First-principles data

Experimentally, GaN (P63mc) has a band gap of 3.5 eV (wurtzite, 300 K).
Q: What does r²SCAN give for gallium nitride (GaN)?
A: The theoretical VBM–CBM gap is 2.1 eV.

When PbI2 (P63mc) is measured, the optical gap is 2.58 eV (nanostructure, 3 layers, 3 nm, 4 K, exciton photoluminescence peak wavelength).
Q: What does HSE06@PBE give for an isolated sheet of 4H-PbI2 (3L)?
A: The theoretical VBM–CBM gap is 3.0 eV.

Q: What does GGA-PBEsol give for the (010) facet of yttrium scandium indium nitride (YSc3InN5) [Imm2] (9.2-Å-thick slab)?
A: The theoretical VBM–CBM gap is 0.7 eV.

Q: What does r²SCAN give for the (010) surface of monoclinic NaOH [P21/m] (8.4 Å film)?
A: The theoretical VBM–CBM gap is 3.3 eV.

Q: What does PBE+D3 give for an isolated sheet of Ga6Te5S?
A: The theoretical VBM–CBM gap is 1.5 eV.

Q: What does GGA-PBE give for the (100) facet of Fe-Co-Pd compound FeCoPd [I4mm] (7.2-Å-thick slab)?
A: The theoretical VBM–CBM gap is 0.0 eV.

Task: estimate the GGA-PBEsol result for Cd2Y2RbCsN4 [P222].
Answer: theoretical VBM–CBM gap 0.3 eV

Task: estimate the LDA result for Sc3ZrHf4Si4Ge4 [Cm].
Answer: theoretical VBM–CBM gap 0.0 eV

Task: estimate the RPBE result for the (010) facet of SnGeN2 [Ima2] (11.7-Å-thick slab).
Answer: theoretical VBM–CBM gap 0.6 eV

Task: estimate the optB88-vdW result for a slab cut parallel to the (110) plane of SiO2 (approximately 9 Å thick, with S on the outermost O sites).
Answer: theoretical VBM–CBM gap 0.0 eV

Task: estimate the WC result for copper hafnium antimonide (Cu3HfSb2) [P4mm].
Answer: theoretical VBM–CBM gap 0.0 eV

Task: estimate the optB88-vdW result for the (110) facet of W-Mo compound W4Mo [C2/m] (12.7-Å-thick slab).
Answer: theoretical VBM–CBM gap 0.0 eV

Q: What does PBE0@PBE give for the (010) surface of Li5AlO4 [Pmmn] (12.8 Å film)?
A: The theoretical VBM–CBM gap is 5.4 eV.

Task: estimate the LDA result for the (111) surface of Na2Te [Fm-3m] (4.1 Å film).
Answer: theoretical VBM–CBM gap 2.2 eV

Experiment gives bulk TiO2 (rutile, P42/mnm) a band gap of 3.0 eV.
Q: What does LDA give for the (110) facet of rutile TiO2 (6.5-Å-thick slab)?
A: The theoretical VBM–CBM gap is 2.3 eV.

Task: estimate the HSE06@PBE result for a slab cut parallel to the (110) plane of Si2N2O (approximately 14 Å thick, with As on the outermost N sites).
Answer: theoretical VBM–CBM gap 1.5 eV

Experimentally, bulk Mg3P2 (Ia-3) has a band gap of 1.6 eV (approximate value).
Q: What does GGA-PBE give for the (11-20) facet of magnesium phosphide (Mg3P2) [P-3m1] (10.3-Å-thick slab)?
A: The theoretical VBM–CBM gap is 0.9 eV.

Task: estimate the r²SCAN+D3(BJ) result for a sheet of In6Te2Se3S [Cm] (1 layer).
Answer: theoretical VBM–CBM gap 1.9 eV

Q: What does GGA-PBE give for the (110) surface of FeCoPd2 [Pmmm] (6.6 Å film)?
A: The theoretical VBM–CBM gap is 0.0 eV.

Task: estimate the HSE result for In3P2Sb [I-4m2].
Answer: theoretical VBM–CBM gap 0.7 eV

Task: estimate the LDA result for a slab cut parallel to the (001) plane of titanium ruthenium silicide (TiRuSi) (around 7 Å in thickness, indices relative to the ordered structure's axes, outermost Si exchanged for C).
Answer: theoretical VBM–CBM gap 0.0 eV

Task: estimate the optB86b-vdW result for W3Ge2Si4 [Fmm2].
Answer: theoretical VBM–CBM gap 0.0 eV

In experiments on bulk MgSr2B2O6 (C2/m), the optical gap is 7.21 eV (single crystal, UV cut-off edge in transmission).
Q: What does HSE06@PBE give for the (100) facet of MgSr2B2O6 [C2/m] (8.0-Å-thick slab)?
A: The theoretical VBM–CBM gap is 4.8 eV.

Q: What does GGA-PBEsol give for the (001) facet of ZrGeO4 [I4_1/a] (5.3-Å-thick slab)?
A: The theoretical VBM–CBM gap is 3.6 eV.

Task: estimate the LDA result for the (10-10) facet of magnesium tin bromide (MgSn2Br6) [P-31m] (12.2-Å-thick slab).
Answer: theoretical VBM–CBM gap 2.0 eV

Task: estimate the LDA result for the (11-20) surface of Al2NP [R3m] (7.0 Å film).
Answer: theoretical VBM–CBM gap 1.3 eV

Task: estimate the GGA-PBEsol result for ZrMoP2 [P-6m2].
Answer: theoretical VBM–CBM gap 0.0 eV

In experiments on GeO2 (P42/mnm), the band gap is 4.68 eV (rutile).
Task: estimate the LDA result for rutile GeO2 [P42/mnm].
Answer: theoretical VBM–CBM gap 1.3 eV

Task: estimate the PBE+D3 result for an isolated sheet of Bi2SSeTe [R3m] (2L).
Answer: theoretical VBM–CBM gap 0.8 eV

Experimentally, bulk InS (orthorhombic, Pnnm) has a band gap of 1.9 eV.
Task: estimate the rSCAN result for the (010) facet of orthorhombic InS (5.3-Å-thick slab).
Answer: theoretical VBM–CBM gap 0.0 eV

Q: What does PBEsol+D3(BJ) give for GaAlNa2Si4O12 [C2]?
A: The theoretical VBM–CBM gap is 4.5 eV.

Task: estimate the HSE result for the (001) facet of palladium arsenide (PdAs2) [C2/c] (10.6-Å-thick slab).
Answer: theoretical VBM–CBM gap 0.0 eV